Simulation summary

## tetragonal Mg3BN3 [P4/mmm, #123], +1% biaxial strain parallel to (001)
HSE results
theoretical band gap: 1.22 eV

## Ba2Li6In [P-3m1]
GGA-PBEsol results
theoretical band gap: 0.00 eV

## TiNiAl6 [C2]
BLYP results
theoretical band gap: 0.00 eV

## VW3 [Immm]
MS2 results
theoretical band gap: 0.00 eV

## hexagonal TiSe2 [P6_3mc, #186], -2% biaxial strain parallel to (0001)
rev-vdW-DF2 results
theoretical band gap: 0.00 eV
experimental value: unstrained TiSe2 (1T, normal (undistorted) phase, P-3m1): band gap = 0.08 eV (single crystal, ARPES)

## C6H16Al2Cl4N2 [P-1]
HSE06+D3 results
theoretical band gap: 7.00 eV

## Au3NbS3Se [R3m]
HSE results
theoretical band gap: 1.32 eV

## monoclinic Ga2Si2O7 [C2/m, #12]
HSE results
theoretical band gap: 5.60 eV

## rhodplumsite (Rh3Pb2S2), +1.6% biaxial strain parallel to (0001)
GGA-PBEsol results
theoretical band gap: 0.00 eV

## hexagonal ZnNi5 [P-62m, #189], lattice fixed to that of MgNi5
MS-PBEl results
theoretical band gap: 0.00 eV

## orthorhombic Rh5CoAl6 [Cmmm, #65]
WC results
theoretical band gap: 0.00 eV

## wurtzite HgTe
HSE03 results
theoretical band gap: 0.00 eV
experimental value: HgTe (phase not stated): band gap = 0.0 eV (zero-gap material)

## rhombohedral Rh3Al4 [R-3m, #166]
DFT-LDA results
theoretical band gap: 0.00 eV

## rhombohedral Li3CuBr6 [R3, #146]
HSE results
theoretical band gap: 0.84 eV

## alpha-cristobalite GeO2
mBJ results
theoretical band gap: 6.18 eV
experimental value: GeO2 (rutile, P42/mnm): band gap = 4.6 eV (single crystal, spectroscopic ellipsometry)

## rhombohedral LiRuSe3 [R-3, #148]
AM05 results
theoretical band gap: 0.00 eV

## orthorhombic C2N2S2Se [Pnma, #62], under 1 GPa
PBE0-1/3 results
theoretical band gap: 4.48 eV

## rhombohedral W5Al2C3 [R-3m, #166]
HSE results
theoretical band gap: 0.00 eV

## monoclinic Cd4HfSiO8 [P2/m, #10]
HSE06@PBE results
theoretical band gap: 2.69 eV

## orthorhombic Ru2PtAgAl6 [Amm2, #38]
GGA-PBEsol results
theoretical band gap: 0.00 eV

## Y4CGa2 [I4/mmm], on the lattice of Y4CSn2
HSE results
theoretical band gap: 0.00 eV

## CaCu2SiSe3Te [Cm], Cm order with 44% unlike pairs
B1WC results
theoretical band gap: 2.16 eV

## orthorhombic ordered In2Se0.5S0.5 [Amm2, #38], +1% biaxial strain parallel to (001)
HSE results
theoretical band gap: 0.00 eV

## hexagonal UIr3B2 [P6/mmm, #191], ε_[0001] = +1.5%, uniaxial
GGA-PBEsol results
theoretical band gap: 0.00 eV
experimental value: unstrained UIr3B2 (phase not stated): band gap = 0 eV (a metal, no gap)

## TiW3CN3 [P3m1]
rSCAN results
theoretical band gap: 0.00 eV

## tetragonal CsBe4Bi3 [P4/mmm, #123]
PBEsol+D3(BJ) results
theoretical band gap: 0.00 eV

## Mo5Pd [Cmmm], on the lattice of Nb5Pd
WC results
theoretical band gap: 0.00 eV

## SnPb5SeTe5 [Cm]
HSE results
theoretical band gap: 0.95 eV

## triclinic Sb2S7 [P-1, #2], -3% biaxial strain parallel to (001)
TASK results
theoretical band gap: 1.52 eV

## orthorhombic Hf2PdPtGe2 [Pmc2_1, #26]
HSE results
theoretical band gap: 0.00 eV

## rhombohedral Ge3Si6C [R3m, #160], (0001) plane strained biaxially by +2%, remaining dimensions unchanged
r²SCAN results
theoretical band gap: 0.00 eV

## Ti2RuNiBi2 [I-42d]
TM results
theoretical band gap: 0.35 eV